Simulation summary

| compound | space group | system | theory | remark | result | measured |
|---|---|---|---|---|---|---|
| triclinic MgCdCoAs₂O₈ | P1, No. 1 | +1.6% biaxial strain in the (001) plane | HSE06 | - | calculated band-gap energy 3.3 eV | - |
| MnAl6Ge2 | P-62m | - | MACE-MPA-0 (machine-learned potential) | - | atomic volume 16 A^3/atom | - |
| rock salt yttrium monoselenide | - | - | PBEsol+SOC | - | DOS near EF (about ±0.2 eV) 0.485 states/eV per atom; average Fermi velocity 8.676 10⁵ m/s | - |
| tetragonal Ag₂MoTe₄ | I-42m, No. 121 | - | r2SCAN+rVV10 | - | atomic volume 31 A^3/atom | - |
| monoclinic C₂₀H₁₈ | C2, No. 5 | +2.4% biaxial strain in the (001) plane | r2SCAN+rVV10 | - | atomic volume 9 A^3/atom | unstrained C20H18 (C2): volume = 9.16 Å³/atom (130 K, diffraction) |
| tetragonal PtS (platinous sulfide) | P4₂/mmc, No. 131 | +1.5% biaxial strain in the (001) plane | PET-OMAD-S (machine-learned potential) | - | E_strain 3.279 meV atom⁻¹; mean in-plane normal stress in the tension-positive convention 1.841 GPa | - |
| In3Se4 | R-3m | - | r2SCAN | - | DOS near EF (about ±0.2 eV) 0.154 states/eV per atom | - |
| triclinic C₆H₅BrN₂ | P-1, No. 2 | at 1 GPa | HSE06+D3 | - | a-axis lattice constant 6.296 Å; length of lattice vector b 7.479 Å; lattice parameter c 8.073 Å; ρ 1.892 g/cm^3; mean nearest-neighbour distance 1.181 Å; shortest Br nearest-neighbour distance 2.069 Å | - |
| rhombohedral Co₂Ag₂Cu₃ | R3m, No. 160 | at 6 GPa | PBEsol | - | net magnetic moment μ 0.5 Bohr magnetons per atom | - |
| monoclinic InBiSi₂O₇ | C2, No. 5 | - | GW (G₀W₀@r2SCAN) | - | calculated band-gap energy 5.2 eV | - |
| monoclinic ScBi₂SeS₃Cl | Cm, No. 8 | - | HSE06 | - | calculated band-gap energy 2.5 eV | - |
| C6H8B2Te4 | P-1 | - | r2SCAN+D3(BJ) | - | ΔHf 0.1 eV/atom | - |
| Co3Ni | P-6m2 | +0.5% biaxial strain in the (0001) plane | PET-OMat-S (machine-learned potential) | - | atomic volume 11 A^3/atom | - |
| rhombohedral RaSnH₆ | R-3, No. 148 | - | PBEsol | - | electron band mass 0.25 m_e | - |
| trigonal Zn₇HgSe₇Te | P3m1, No. 156 | - | OFR2 | doubtful: it includes the strain energy of another functional's geometry | ΔHf -0.6 eV/atom | - |
| BaRhO6I | P312 | - | DD-r2SCANH | - | calculated smallest direct gap 4.489 eV | - |